DFT (r2SCAN) gives Cd5HgS3Se3 in No. 8 a volume of 27.3 Å³ per atom.
DFT-PBEsol predicts that Ba3GaGe6Pd3Si2 in No. 42 has a volume of 20.8 Å³ per atom.
rev-vdW-DF2 gives Bi2Pb2S5 in No. 164 a volume of 26.2 Å³ per atom.
DFT-PBEsol gives Al9NiPt3Ti2 in No. 146 a volume of 16.3 Å³ per atom.
r²SCAN+rVV10 gives CoC4N2H8O4 in No. 12 a volume of 8.4 Å³ per atom. Measurements on CoC4N2H8O4 (C2/m) find a volume of 8.70 Å³/atom (120 K, diffraction).
DFT (r2SCAN) gives AsInSSn in No. 160 a volume of 27.5 Å³ per atom.
MACE-MPA-0 (machine-learned potential) gives LaInZnTe2Se in Pm a volume of 34.8 Å³ per atom.
DFT (r2SCAN) gives Ni2P2U in No. 139 (remark: doubtful) a volume of 14.3 Å³ per atom.